Calculated properties

SevenNet-l3i5+D3(BJ) (machine-learned potential) predicts that Sc<sub>5</sub>Al<sub>3</sub>N<sub>8</sub> (No. 166) has a cell volume per atom of 10.1 A^3/atom. PET-OMAD-S+D3(BJ) (machine-learned potential) gives Al4Te2SeS (Cm) (remark: without LO-TO splitting) a highest Γ-point phonon frequency of 450 1/cm. DFT (PBE) predicts that a freestanding sheet of BiInSb<sub>4</sub>Te<sub>9</sub> (isotropic in-plane strain of +1.6%) has a computed min. direct gap of 0.814 eV. PET-MAD-S 1.6 (machine-learned potential) predicts that HfTa<sub>2</sub>Nb<sub>2</sub>C<sub>5</sub> (No. 166) has a cell volume per atom of 11.4 A^3/atom. DFT (r2SCAN) predicts that a freestanding sheet of Al<sub>4</sub>TeSe<sub>2</sub>S (uniaxial strain of +4% in the sheet plane, transverse to the shortest primitive vector) (remark: without LO-TO splitting) has a highest Γ-point phonon frequency of 453 1/cm. DFT (PBEsol) gives CoAuCu<sub>2</sub>Sn<sub>4</sub> (No. 10) ((001)-plane biaxial strain: -3%) a unit-cell edge length a of 5.021 Å, a unit-cell parameter b of 3.967 Å, a unit-cell edge length c of 7.352 Å, a calculated density of 9.729 g/cc, an average nearest-neighbor distance of 2.562 Å and a shortest Au nearest-neighbour distance of 2.510 Å. DFT (PBE) gives a freestanding sheet of Mg<sub>2</sub>FeO<sub>6</sub> (remark: doubtful: the run may have ended in a false, metastable or unconverged electronic or spin state) a total magnetic moment per atom of 0.29 Bohr magnetons per atom. SevenNet-l3i5 (machine-learned potential) gives AgSn<sub>4</sub> (No. 187) a formation energy from the elements of 0.07 eV atom⁻¹. hybrid DFT (HSE06) gives HfZrSi<sub>2</sub>O<sub>8</sub> (No. 82) (uniaxial strain ∥ [001]: +1%) a computed band gap E<sub>g</sub> of 6.18 eV. DFT (r2SCAN) gives 4H-Au (P63/mmc) an average DOS within approximately ±0.2 eV of the Fermi level of 0.276 states/eV per atom. DFT (PBE) gives FeAl<sub>2</sub>B<sub>6</sub> (No. 12) (remark: doubtful: it includes the strain energy of another functional's geometry) a formation energy from the elements of -0.07 eV atom⁻¹. hybrid DFT (HSE06) gives Ga<sub>2</sub>Al<sub>2</sub>SbAs<sub>3</sub> (No. 160) a computed band gap E<sub>g</sub> of 0.49 eV. SevenNet-0 (machine-learned potential) predicts that Ga<sub>4</sub>PN<sub>3</sub> (No. 215) has a Vickers hardness H<sub>V</sub> from an empirical formula of 6.200 GPa, an isotropic aggregate V<sub>P</sub> of 5.269 km s⁻¹, a transverse elastic wave velocity in the polycrystal of 2.816 km s⁻¹ and a Debye temperature derived from elastic moduli of 387.6 K. PET-MAD-S 1.6 (machine-learned potential) gives Sr<sub>2</sub>ZnMoO<sub>6</sub> (No. 225) (7.5 GPa) a min. optical phonon freq. at Γ (imag. as negative) of -144.1 1/cm. PET-MAD-S 1.6 (machine-learned potential) gives YAl<sub>3</sub>In<sub>2</sub>N<sub>6</sub> (No. 156) a min. optical phonon freq. at Γ (imag. as negative) of 79.71 1/cm. HSE06@PBE gives silicon pyrophosphate (No. 176) a computed band gap E<sub>g</sub> of 8.13 eV. DFT (PBEsol) gives BaAgAs (No. 194) ((10-10)-plane biaxial strain: -3%) a cell volume per atom of 25.8 A^3/atom. As measured, unstrained BaAgAs (P63/mmc) has a volume of 27.32 Å³/atom (diffraction). GFN1-xTB (tight binding) gives WMoS2Se2 (P3m1) (+3.6% shear strain between [11-20] and [0001]) a strain energy of 0.637 meV/atom and a shear stress component of 0.278 GPa. DFT (PBEsol) gives Ag<sub>3</sub>Sn (No. 221) (remark: doubtful) a mean Fermi speed of 11.31 10⁵ m/s. DFT (PBEsol) gives InAlAsSb (No. 25) a unit-cell edge length a of 4.298 Å, a unit-cell parameter b of 4.341 Å, a unit-cell edge length c of 6.110 Å, a calculated density of 4.930 g/cc and an average nearest-neighbor distance of 2.584 Å. RPBE predicts that In4AlPSb4 (P4mm) has an average DOS within approximately ±0.2 eV of the Fermi level of 0.439 states/eV per atom. DFT (PBEsol) predicts that TiSnO<sub>4</sub> (No. 119) has a formation energy from the elements of -2.36 eV atom⁻¹. DFT (r2SCAN) predicts that SnGe (P63mc) has a Voigt–Reuss–Hill shear modulus of 35.21 GPa, a polycrystalline Young's modulus (Hill) of 86.99 GPa, a stiffness matrix element C11 of 106.2 GPa, a stiffness matrix element C12 of 33.60 GPa, a stiffness matrix element C13 of 22.20 GPa and a stiffness matrix element C33 of 124.8 GPa. DFT (PBEsol) gives MgGaAlO4 (Imma) (-0.8% uniaxial strain along [100]) an electron band mass of 0.33 m₀. DFT (PBE) gives GaSc<sub>3</sub>N<sub>4</sub> (No. 74) a total-energy difference E − E(ordered P4/mmm) of 0.572 meV/atom. PET-OMAD-S (machine-learned potential) gives silica (No. 33) (uniaxial strain ∥ [001]: +2.4%) a cell volume per atom of 15.5 A^3/atom. When unstrained SiO2 (P3221) is measured, the volume is 12.57 Å³/atom (diffraction). rev-vdW-DF2 gives YAlBN3 (Cmcm) a formation energy from the elements of -0.97 eV atom⁻¹. DFT-LDA gives CrNbS<sub>2</sub>Se<sub>2</sub> (No. 10) (uniaxial strain ∥ [010]: +2.4%) a total magnetic moment per atom of 0.39 Bohr magnetons per atom. MACE-MPA-0 (machine-learned potential) gives CoNiAl4 (P4/nmm) a B<sub>0</sub> of 108 GPa. DFT (r2SCAN) predicts that Cd<sub>3</sub>HgZn<sub>2</sub>Te<sub>6</sub> (No. 8) has a hole effective mass m<sub>h</sub>* harmonically averaged over directions of 0.204 m₀. r2SCAN+rVV10 predicts that SbB5P6 (Amm2) (remark: doubtful: it includes the strain energy of another functional's geometry) has a formation energy from the elements of 0.39 eV atom⁻¹. DFT (r2SCAN) predicts that ZrTiSn2S8 (C2/m) (-3.6% biaxial strain in the (001) plane) has a cell volume per atom of 21.7 A^3/atom.